First-principles data

crystal	symmetry	method	volume [Å3/atom]	experiment
InBi	P4/nmm	PBEsol	29	volume 29.88 Å³/atom (diffraction)
Pb₂SeTe	R-3m	PET-OMAD-S (machine-learned potential)	31	-
In₄Ga₂P₃Sb₂As	Cm	MACE-MPA-0 (machine-learned potential)	28	-
Na₂K₂H₃Cl	I4/mmm	PBEsol	22	-
Fe₃Mo	Fm-3m	PBE	13	-
GdGaO₃	C2/m	SevenNet-0 (machine-learned potential)	14	-
TiTaRu4Al2	P4/mmm	PET-OMat-S (machine-learned potential)	14	-
Hf₂Zr₃N₅	C2/m	PBEsol	12	-
Hf₂ZrCN₂	P-3m1	SevenNet-l3i5 (machine-learned potential)	12	-
Fe₂Ni₃	C2/m	MACE-MPA-0 (machine-learned potential)	11	-
MgZnSiGeO6	R3	PBE	10	-
Cd4Se3Te	Pmm2	AM05	30	-
InAl₂P₂As	P3m1	PBEsol	23	-
Ga₂AlPAs₂	P3m1	PBEsol	22	-
Fe₃MnPtNi	P4mm	MACE-MPA-0 (machine-learned potential)	12	-
Mg₂SnZrO₆	I4/m	rigid-ion Morse (force field)	12	-